{"formula": "orthorhombic AgBr4H2Rb", "sg": "I222, no. 23", "case": "(0 1 0) facet, 4.0 Å slab", "xc": "HSE06", "conduction band minimum below the vacuum level [eV]": 2.18}
{"formula": "orthorhombic CsFe2Se3", "sg": "Cmcm, no. 63", "case": "(1 1 0) facet, 14.8 Å slab", "xc": "HISS", "magnetic moment per atom [Bohr magnetons per atom]": 0.83}
{"formula": "Pu4BiSb3", "sg": "Pm-3m", "xc": "HSE06", "magnetic moment per atom [Bohr magnetons per atom]": 2.51}
{"formula": "Ca2MgRuO6", "sg": "C2/m", "case": "neutral Ru vacancy, 40-atom cell, from the pure elements", "xc": "r²SCAN", "defect formation energy [eV]": 11.29}
{"formula": "Ti2TaZn6", "sg": "P6/mmm", "case": "neutral Ta-on-Zn antisite, 27-atom cell, from the pure elements", "xc": "r2SCAN+SOC", "defect formation energy [eV]": 1.59}
{"formula": "Cs3RbCd2Pb2", "sg": "Pm", "case": "Tl substituting for Pb (site 2 of 2), 1 in 8", "xc": "HSE06", "ΔE_sub [eV]": 0.74}
{"formula": "PtCu3", "sg": "Pm-3m", "xc": "LDA", "⟨v_F⟩ [10⁵ m/s]": 5.524}
{"formula": "SrZnC2O6", "sg": "R-3", "xc": "WC", "formation energy [eV/atom]": -1.89}
{"formula": "rhombohedral HfP2Y", "sg": "R-3m, no. 166", "case": "(11-20) facet, 7.6 Å slab", "xc": "HISS+SOC", "electron work function [eV]": 3.60}
{"formula": "huanzalaite (MgO4W)", "case": "(0 0 1) facet, 4.9 Å slab", "xc": "PBE0@PBE", "calculated E_g^dir [eV]": 7.027, "expt.": "bulk MgO4W (wolframite, monoclinic, P2/c): band gap 4.06 eV"}
{"formula": "Sc4CoPd2Zn", "sg": "R-3m", "case": "(10-10) surface, 4.0 Å film", "xc": "GGA-PBEsol", "electron work function [eV]": 3.19}
{"formula": "trigonal MnNi6Sc4Ti", "sg": "P-3m1, no. 164", "xc": "r²SCAN", "formation energy [eV/atom]": -0.43}
{"formula": "trigonal Ga3O2Sc9", "sg": "P-3m1, no. 164", "case": "neutral V_Sc center (13-fold site), 28-atom supercell, referenced to the pure elements", "xc": "r²SCAN", "defect formation energy [eV]": 0.98}
{"formula": "tetragonal CaIr2Ti2", "sg": "I4/mmm, no. 139", "case": "(1 0 0) facet, 8.4 Å slab", "xc": "r²SCAN", "average nearest-neighbor distance [Å]": 2.551, "separation of the film's two opposite outermost atomic planes [Å]": 6.250, "shortest interatomic distance d_min [Å]": 2.368}
{"formula": "monoclinic Ca2InPt2", "sg": "C2/c, no. 15", "case": "(0 1 0) facet, 11.3 Å slab", "xc": "GGA-PBEsol", "γ_surf [J m-2]": 0.99}
{"formula": "monoclinic InNTi3", "sg": "C2/m, no. 12", "case": "(1 0 0) facet, 4.4 Å slab", "xc": "WC", "density of electronic states g(E) within roughly 0.2 eV on either side of the Fermi level [states/eV per atom]": 1.140}
{"formula": "trigonal Hf3Se2Te4", "sg": "P3m1, no. 156", "case": "neutral Te_Se center (site 2 of 2), 36 atoms per supercell", "xc": "rev-vdW-DF2", "remark": "doubtful", "density of electronic states g(E) within roughly 0.4 eV on either side of the Fermi level [states/eV per atom]": 0.239}
{"formula": "monoclinic Bi5TeY6", "sg": "C2/m, no. 12", "xc": "r2SCAN+D3(BJ)", "cell volume per atom [Å3/atom]": 30.7}
{"formula": "cubic Li4Os4PbSn3V4", "sg": "P-43m, no. 215", "xc": "r²SCAN", "electron band mass [m₀]": 0.74}
{"formula": "hexagonal HfN4Zr3", "sg": "P-6m2, no. 187", "case": "neutral V_Zr center (site 1 of 2), 32 atoms per supercell", "xc": "OFR2", "density of electronic states g(E) within roughly 0.4 eV on either side of the Fermi level [states/eV per atom]": 0.270}
{"formula": "monoclinic C2GeSiSn4", "sg": "Pm, no. 6", "xc": "r²SCAN", "cell volume per atom [Å3/atom]": 22.5}
{"formula": "orthorhombic CV3", "sg": "Pnma, no. 62", "case": "(0 1 0) facet, 13.1 Å slab", "xc": "HISS", "remark": "doubtful: it includes the strain energy of another functional's geometry", "γ_surf [J m-2]": 2.94}
{"formula": "tetragonal Ge4HfNi2Zr", "sg": "P4mm, no. 99", "case": "W_Zr center, 1 out of 4", "xc": "LDA", "remark": "doubtful: it includes the strain energy of another functional's geometry", "ΔE_sub [eV]": 2.49}
{"formula": "Al2NiPd6", "case": "(001) film, ~12 Å slab cut parallel to {110} of the tetragonal parent structure, with Mg occupying the outermost Al sites", "xc": "r²SCAN", "density of electronic states g(E) within roughly 0.2 eV on either side of the Fermi level [states/eV per atom]": 0.546, "spin polarization ratio near the Fermi energy [%]": -47.79, "largest on-site spin moment [μB]": 0.969}